{"compound": "Be2BrCl3", "space_group": "Cm", "method": "rev-vdW-DF2", "hole effective mass (harmonic mean over directions) [m0]": 3.321, "Hill shear modulus [GPa]": 7.61, "Young's modulus (Voigt–Reuss–Hill average) [GPa]": 19.04, "maximum phonon frequency at Γ (simulation cell) [cm^-1]": 658.3, "formation energy referenced to the Ibam phases of BeBr₂ and BeCl₂ [meV per atom]": 2.785, "VRH Poisson's ratio": 0.251}
{"compound": "tetragonal BaFe₂PAs", "space_group": "I4mm", "system": "Cs incorporated on the Ba sublattice, 1 in 5", "method": "BLYP", "density of states within about 0.4 eV of the Fermi energy [states/eV per atom]": 0.775}
{"compound": "low cristobalite (SiO₂)", "method": "PET-OMat-S (machine-learned potential)", "volume [A^3/atom]": 15.3, "lab value": "volume 14.35 Å³/atom (diffraction)"}
{"compound": "2H-SiC", "space_group": "P6₃mc", "system": "neutral C-site vacancy, 36-atom cell, C-rich", "method": "PET-OMat-S (machine-learned potential)", "formation enthalpy [eV]": 3.78}
{"compound": "Mo3ReS8", "space_group": "Cm", "method": "r²SCAN+rVV10", "remark": "doubtful", "density of states within about 0.4 eV of the Fermi energy [states/eV per atom]": 0.342}
{"compound": "rutile TiO₂", "method": "MACE-MPA-0+D3(BJ) (machine-learned potential)", "volume [A^3/atom]": 10.5, "lab value": "volume 10.41 Å³/atom (diffraction)"}
{"compound": "tetragonal PtNi₃Al₄", "space_group": "P4/mmm", "system": "neutral antisite Pt on the Al sublattice (13-fold site), 32-atom cell", "method": "DFT-PBEsol", "density of states within about 0.4 eV of the Fermi energy [states/eV per atom]": 0.450}
{"compound": "cubic HgMnO₃", "space_group": "Pm-3m", "system": "Ag incorporated on the Hg sublattice, 25% Ag", "method": "PBEsol+U", "cell spin magnetic moment [μB]": 11.6, "maximum spin magnetic moment on a single atom [μB]": 2.988}
{"compound": "MgIn₂", "system": "(010)-oriented slab, about 9 Å thick ({001} on the underlying tetragonal axes), with Al for the outermost In", "method": "DFT-PBEsol", "average nearest-neighbor distance [Å]": 2.896, "vertical height h between the lowest and highest atoms [Å]": 6.363, "first-neighbor distance from a substitutional site to the film's host atoms [Å]": 2.927}
{"compound": "osbornite (TiN)", "system": "neutral N-site vacancy, 32-atom cell", "method": "DFT-PBEsol", "density of states within about 0.4 eV of the Fermi energy [states/eV per atom]": 0.415}
{"compound": "trigonal HfZr₃Se₈", "space_group": "P-3m1", "system": "2D form, 1 layer", "method": "rev-vdW-DF2", "average electron effective mass [m0]": 0.32}
{"compound": "orthorhombic GeSi₂C₂Sn(100) slab", "space_group": "Imm2", "system": "4.7 Å film", "method": "DFT-PBEsol", "work function Φ [eV]": 4.67}
{"compound": "monoclinic Li₂Ga₂SO₃", "space_group": "Pc", "method": "WC", "remark": "doubtful", "hole effective mass (harmonic mean over directions) [m0]": 3.243}
{"compound": "trigonal CrFeSeTe(11-20) slab", "space_group": "P3m1", "system": "3.9 Å film", "method": "MACE-MPA-0 (machine-learned potential)", "surface energy per unit area [J/m^2]": 0.18}
{"compound": "MgO", "space_group": "P42/mnm", "system": "neutral Mg vacancy, 32-atom cell", "method": "DFT (LDA)", "cell spin magnetic moment [μB]": 2, "maximum spin magnetic moment on a single atom [μB]": 0.339}
{"compound": "Al3BN4", "space_group": "Cmc21", "system": "Ge substituting for B, 1 in 8", "method": "MACE-MPA-0 (machine-learned potential)", "substitution energy [eV]": 1.32}
{"compound": "trigonal TiPtSe₄", "space_group": "P-3m1", "system": "neutral Se-site vacancy (next to 3 Pt), 24-atom cell", "method": "DFT-PBEsol", "density of states within about 0.4 eV of the Fermi energy [states/eV per atom]": 0.384}
{"compound": "WZ InP", "method": "HSE03", "theoretical band-gap energy [eV]": 1.11, "lab value": "InP (P63mc): band gap 1.42 eV (nanostructure, 300 K, photoluminescence)"}
{"compound": "monoclinic MgCd₂ZnTe₄", "space_group": "Cm", "method": "DFT-PBE", "remark": "doubtful", "static εr": 11.3}
{"compound": "cubic BAs", "space_group": "F-43m", "method": "DFT-r2SCAN", "theoretical widest gap in the density of states around EF [eV]": 1.375, "theoretical HOMO-LUMO energy gap ΔEHL [eV]": 1.375, "lab value": "band gap 1.82 eV (cubic (zinc blende), single crystal, 300 K, UV-visible absorption)"}
{"compound": "rhombohedral MgCdTe₂(11-20) slab", "space_group": "R3m", "system": "4.6 Å film", "method": "DFT-PBEsol", "electron affinity [eV]": 3.27}
{"compound": "gamma-Si3N4", "space_group": "Fd-3m", "method": "DFT-PBE", "unit-cell parameter a [Å]": 7.810, "lab value": "a = 7.734 Å (γ (cubic spinel), synchrotron radiation)"}
{"compound": "Bi4Te3Se3", "space_group": "R-3m", "method": "r²SCAN+D3(BJ)", "remark": "doubtful: the cell and its end members may not have kept one structure", "formation energy referenced to the R-3m phases of Bi₂Te₃ and Bi₂Se₃ [meV per atom]": 10.77}
{"compound": "eta-AuSn₄(110) slab", "space_group": "Ccce", "system": "11.6 Å film", "method": "DFT-PBEsol", "remark": "doubtful", "density of states within about 0.2 eV of the Fermi energy [states/eV per atom]": 0.466}
{"compound": "monoclinic VSnSe₄", "space_group": "P2/m", "system": "neutral Cu interstitial, 24-atom cell", "method": "PBE+D3(BJ)", "density of states within about 0.4 eV of the Fermi energy [states/eV per atom]": 0.482, "electron spin polarization in an energy window around EF [%]": 8.60, "cell spin magnetic moment [μB]": 0.777, "maximum spin magnetic moment on a single atom [μB]": 1.139}
{"compound": "rhombohedral Al₄C₃", "method": "PET-MAD-S 1.6+D3(BJ) (machine-learned potential)", "formation energy from the elements [eV per atom]": -0.24, "lab value": "formation enthalpy -209 kJ/mol (298 K)"}
{"compound": "fcc Al(111) slab", "system": "20.9 Å film", "method": "DFT-PBEsol", "theoretical band-gap energy [eV]": 0.00, "lab value": "bulk Al (Fm-3m): band gap 0 eV (a metal, no gap)"}
{"compound": "layered LiTiO₂(11-20) slab", "system": "7.2 Å film", "method": "DFT-r2SCAN", "density of states within about 0.2 eV of the Fermi energy [states/eV per atom]": 0.327}
{"compound": "monoclinic WMoSi₄", "space_group": "C2/m", "system": "neutral antisite W on the Mo sublattice, 36-atom cell, from the pure elements", "method": "DFT-PBEsol", "formation enthalpy [eV]": 0.46}
{"compound": "hexagonal WN(10-10) slab", "space_group": "P6₃mc", "system": "7.5 Å film", "method": "DFT-PBE", "work function Φ [eV]": 4.13, "lab value": "WN (phase not stated): work function 5 eV"}
{"compound": "rhombohedral MgSiN₂", "space_group": "R3m", "method": "HSE06@PBE", "theoretical Eg (direct) [eV]": 2.964, "lab value": "MgSiN2 (Pna21): smallest direct gap 6.35 eV (film, optical transmittance)"}
{"compound": "tetragonal TaVC₂(110) slab", "space_group": "P4/mmm", "system": "4.3 Å film", "method": "DFT-PBEsol", "work function Φ [eV]": 3.67}